Simulation summary

Compound	Space group	System	experiment	Theory	Remark	Result
Cs3Ti2S2Br7	Cmcm	-	-	an independent-particle absorption spectrum (r²SCAN, shifted to HSE06's gap)	-	calculated optical absorption edge minus bandgap 0.24 eV; Δn at 589 nm 0.423; n(589 nm) 2.30
hexagonal KUS3 (potassium uranium sulfide)	P6_3/mmc	-	-	an independent-particle absorption spectrum (r²SCAN, shifted to HSE06's gap)	-	calculated optical absorption edge minus bandgap 0.21 eV; Δn at 589 nm 0.539; n(589 nm) 3.15
tetragonal ordered In1.25Ga0.75Te5	I-4	-	-	an independent-particle absorption spectrum (r²SCAN+rVV10, shifted to HSE06's gap)	-	calculated optical absorption edge minus bandgap 0.07 eV
TiVO3	R-3	-	-	r²SCAN+U	-	calculated optical absorption edge minus bandgap 0.20 eV; Δn at 589 nm 1.290; n(589 nm) 1.84
orthorhombic titanium(IV) oxide	Pbcn	gap: HSE06, wavelength: 589, thickness: 500	TiO2 (phase not stated): refractive index 2.853 (single crystal, at 435.8 nm, 298 K), size of the birefringence 0.287 (single crystal)	an independent-particle absorption spectrum (r²SCAN, shifted to HSE06's gap)	-	calculated optical absorption edge minus bandgap 0.18 eV; n(589 nm) 2.54; Δn at 589 nm 0.111
monoclinic dichlorodioxomolybdenum(VI)	C2/m	-	-	an independent-particle absorption spectrum (r²SCAN, shifted to HSE06's gap)	-	calculated optical absorption edge minus bandgap 0.53 eV; Δn at 589 nm 0.355; n(589 nm) 2.26
tetragonal KTaSi2O7	P4bm	gap: own, wavelength: 589, thickness: 500	-	r²SCAN	-	calculated optical absorption edge minus bandgap 0.17 eV; calculated EP at the smallest direct gap 0.00 eV; n(589 nm) 1.79; Δn at 589 nm 0.089
monoclinic Dy6ZnTiO12 (dysprosium zinc titanium oxide)	Cm	gap: HSE06, wavelength: 589, thickness: 500	-	an independent-particle absorption spectrum (r²SCAN, shifted to HSE06's gap)	4f levels left out	calculated optical absorption edge minus bandgap 0.18 eV; n(589 nm) 1.98; Δn at 589 nm 0.035
triclinic HgTi2O5 (mercury titanium oxide)	P-1	gap: HSE06, wavelength: 589, thickness: 500	-	an independent-particle absorption spectrum (r²SCAN, shifted to HSE06's gap)	-	calculated optical absorption edge minus bandgap 0.29 eV; n(589 nm) 2.29; Δn at 589 nm 0.277
Ag2TaNbO6	R3	-	-	an independent-particle absorption spectrum (r²SCAN, shifted to HSE06's gap)	-	calculated optical absorption edge minus bandgap 0.08 eV; Δn at 589 nm 0.066; n(589 nm) 2.39
CdSc2S4	Fd-3m	-	-	an independent-particle absorption spectrum (r²SCAN+rVV10, shifted to HSE06's gap)	-	calculated optical absorption edge minus bandgap 0.23 eV; Δn at 589 nm 0.000; n(589 nm) 2.70
monoclinic magnesium wolframate	C2/m	gap: own, wavelength: 589, thickness: 500	MgWO4 (P2/c): refractive index 2.2027 (at 633 nm, greatest principal value, prism coupler)	r²SCAN	-	calculated optical absorption edge minus bandgap 0.52 eV; calculated EP at the smallest direct gap 0.00 eV; n(589 nm) 2.08; Δn at 589 nm 0.098
tetragonal LaMg2NbN4 (lanthanum magnesium niobium nitride)	I-42m	-	-	an independent-particle absorption spectrum (r²SCAN, shifted to HSE06's gap)	-	calculated optical absorption edge minus bandgap 0.22 eV; Δn at 589 nm 0.062; n(589 nm) 2.61
triclinic Zn7Al2O14H14Br6F4	P-1	-	-	an independent-particle absorption spectrum (r²SCAN+rVV10, shifted to HSE06's gap)	-	calculated optical absorption edge minus bandgap 0.06 eV; Δn at 589 nm 1.133
hexagonal KTaSeS	P6_3mc	-	-	an independent-particle absorption spectrum (r²SCAN+rVV10, shifted to HSE06's gap)	-	calculated optical absorption edge minus bandgap 0.51 eV; Δn at 589 nm 0.494; n(589 nm) 4.10
Pb6Lu2O9	Cccm	-	-	an independent-particle absorption spectrum (r²SCAN, shifted to HSE06's gap)	-	calculated optical absorption edge minus bandgap 0.17 eV; Δn at 589 nm 0.086; n(589 nm) 2.43
tetragonal CuAlAs4 (copper aluminum arsenide)	P4_1	gap: HSE06, wavelength: 589, thickness: 500	-	an independent-particle absorption spectrum (r²SCAN, shifted to HSE06's gap)	-	calculated optical absorption edge minus bandgap 0.42 eV; n(589 nm) 4.27; Δn at 589 nm 0.301
triclinic GeTe2Se2S6O18F6	P-1	gap: HSE06, wavelength: 589, thickness: 500	-	an independent-particle absorption spectrum (r²SCAN, shifted to HSE06's gap)	-	calculated optical absorption edge minus bandgap 0.01 eV; n(589 nm) 3.22; Δn at 589 nm 3.338
InGaO2	I4/mcm	-	-	an independent-particle absorption spectrum (r²SCAN, shifted to HSE06's gap)	-	calculated optical absorption edge minus bandgap 0.38 eV; Δn at 589 nm 0.717; n(589 nm) 2.60
monoclinic Cu2CdGeO4	P2/m	-	-	an independent-particle absorption spectrum (r²SCAN, shifted to HSE06's gap)	-	calculated optical absorption edge minus bandgap 1.05 eV; Δn at 589 nm 0.265; n(589 nm) 2.28
triclinic Na2N2O3	P-1	gap: HSE06, wavelength: 589, thickness: 500	-	an independent-particle absorption spectrum (r²SCAN+rVV10, shifted to HSE06's gap)	-	calculated optical absorption edge minus bandgap 0.03 eV; n(589 nm) 1.73; Δn at 589 nm 0.614
GaAsHBr	P3m1	-	-	an independent-particle absorption spectrum (r²SCAN, shifted to HSE06's gap)	-	calculated optical absorption edge minus bandgap 0.01 eV; Δn at 589 nm 0.664; n(589 nm) 2.70
orthorhombic Ba6PdTi2O11 (barium palladium titanium oxide)	Immm	-	-	an independent-particle absorption spectrum (r²SCAN+rVV10, shifted to HSE06's gap)	-	calculated optical absorption edge minus bandgap 0.54 eV; Δn at 589 nm 0.104; n(589 nm) 2.20
orthorhombic TaW2ReS8 (tantalum tungsten rhenium sulfide)	Amm2	-	-	an independent-particle absorption spectrum (r²SCAN, shifted to HSE06's gap)	-	calculated optical absorption edge minus bandgap 0.77 eV; Δn at 589 nm 1.125; n(589 nm) 3.64
CuNb2HS4	Pmma	gap: HSE06, wavelength: 589, thickness: 30	-	an independent-particle absorption spectrum (r²SCAN, shifted to HSE06's gap)	-	calculated optical absorption edge minus bandgap 0.37 eV; n(589 nm) 3.68; Δn at 589 nm 0.868
monoclinic K18Pr16Se3S32	P2	gap: own, wavelength: 589, thickness: 500	-	r²SCAN+rVV10	4f levels left out	calculated optical absorption edge minus bandgap 0.84 eV; calculated EP at the smallest direct gap 0.31 eV; n(589 nm) 2.47; Δn at 589 nm 0.269
LiMg6Ga2AlTe9	P2/c	-	-	an independent-particle absorption spectrum (r²SCAN+rVV10, shifted to HSE06's gap)	-	calculated optical absorption edge minus bandgap 0.28 eV; Δn at 589 nm 0.043; n(589 nm) 2.72
Cd2Nb2O7	Fd-3m	gap: HSE06, wavelength: 589, thickness: 500	-	an independent-particle absorption spectrum (r²SCAN, shifted to HSE06's gap)	-	calculated optical absorption edge minus bandgap 0.51 eV; n(589 nm) 2.36; Δn at 589 nm 0.000
monoclinic Cu2CdSiTeSe3	Cm	-	-	an independent-particle absorption spectrum (r²SCAN+rVV10, shifted to HSE06's gap)	-	calculated optical absorption edge minus bandgap 0.06 eV; Δn at 589 nm 0.122; n(589 nm) 3.18
orthorhombic BaTb2S4 (barium terbium sulfide)	Pnma	-	-	an independent-particle absorption spectrum (r²SCAN+rVV10, shifted to HSE06's gap)	4f levels left out	calculated optical absorption edge minus bandgap 0.77 eV; Δn at 589 nm 0.063; n(589 nm) 2.48